Computed values

## CuHgMn₂O₆ (C2/m)
DFT-r2SCAN results
magnetic moment per atom: 0.50 μB per atom

## cubic perovskite CsCdF3 (Pm-3m), start: r²SCAN
G0W0 from r²SCAN results
smallest direct energy gap from single-shot GW with r²SCAN orbitals and eigenvalues: 8.44 eV
smallest vertical gap minus band gap by single-shot GW on r2SCAN orbitals: 1.46 eV

## InAlO₃ (P6₃/mmc)
DD-r²SCANH with spin-orbit coupling results
smallest vertical gap relative to the band gap E_g, both from DD-r2SCANH: 0.32 eV

## K₂MnP₂O₇ (Pmmn)
r²SCAN+U results
formation energy from the elements: -2.46 eV per atom

## SrCu₂SiS₄ (I-42m)
r²SCAN+rVV10 results
volume: 19.4 A^3/atom

## cubic calcium metasilicate perovskite (Pm-3m)
PBE0 results
bandgap calculated with the PBE0 hybrid functional: 6.61 eV

## Ca₂ZnH₆ (Fm-3m)
DFT-r2SCAN results
volume: 10.0 A^3/atom

## BaH₂BO₃(OH) (P2₁)
r²SCAN+rVV10 results
atomization energy per atom: 5.05 eV per atom

## BeAl₂O₄ (beryllium aluminate) (P-3m1)
DFT-r2SCAN results
G-modulus: 151.7 GPa
Young's modulus (Y): 372 GPa
measured: BeAl2O4 (Pnma): shear modulus = 160 GPa (single crystal, aggregate average of measured single-crystal elastic constants), Young's modulus = 446 GPa

## CoO(OH) (cobalt oxyhydroxide) (Fdd2)
DFT-r2SCAN results
calculated energy gap: 1.23 eV

## LiAcTeF2 (R-3m)
DFT-HSE06 results
volume: 20.3 A^3/atom

## MgNiP (Pnma), no spin
DFT-r2SCAN results
formation energy from the elements: -0.65 eV per atom

## MgRhB (F-43m)
DFT-r2SCAN results
ρ_calc: 5.48 g/cm^3
atomization energy per atom: 4.07 eV per atom
N(E_F): 0.37 per eV per atom

## Pb5O4S (Pmmn)
DFT-HSE06 results
calculated energy gap: 1.70 eV

## Lu₂AgAuTe₄ (P2₁)
r²SCAN+rVV10 results
formation energy from the elements: -0.94 eV per atom

## BaHgO₂ (P6₃/mmc)
DFT-r2SCAN results
G-modulus: 11 GPa
Young's modulus (Y): 32 GPa